First-principles data

formula & space group & system & theory & result & measured \\
\hline
L12 TiCo3 & Pm-3m & - & DFT (PBEsol) & average volume per atom 11.2 Å^3/atom & volume = 11.38 Å³/atom (diffraction) \\
Ni₆Pd₅Co & Pmm2, #25 & - & vdW-DF2 & DOS within ~0.4 eV of E_F 1.584 states/eV per atom; spin polarization near E_F -54.50 %; largest atomic spin magnetic moment 1.781 μB & - \\
Ru3Pd3Al5Sn & Cmm2 & - & AM05 & DOS within ~0.4 eV of E_F 0.262 states/eV per atom & - \\
Fe3Pt2Ni & C2/m & at 9 GPa & r2SCAN meta-GGA & magnetic moment per atom 1.69 μB/atom & - \\